Calculated properties

| Crystal | Symmetry | System | Theory | Result | experiment |
|---|---|---|---|---|---|
| Hf2CrN3 | Immm | +0.75% biaxial strain in the (001) plane | DFT-r2SCAN | a 3.148 Å; cell length b 4.514 Å; c-axis lattice parameter 9.313 Å; density 11.32 g cm⁻³; average nearest-neighbor distance 2.177 Å; minimum first-shell distance around Cr 2.178 Å | - |
| CF-type monocalcium aluminate | - | - | DFT-r2SCAN | a 8.907 Å; cell length b 2.867 Å; c-axis lattice parameter 10.31 Å; density 3.986 g cm⁻³; average nearest-neighbor distance 1.972 Å | a = 8.92, b = 2.871, c = 10.316 Å (powder, X-ray diffraction, on the paper's own axes); CaAl2O4 (orthorhombic): density = 2.98 g/cm³ (single crystal) |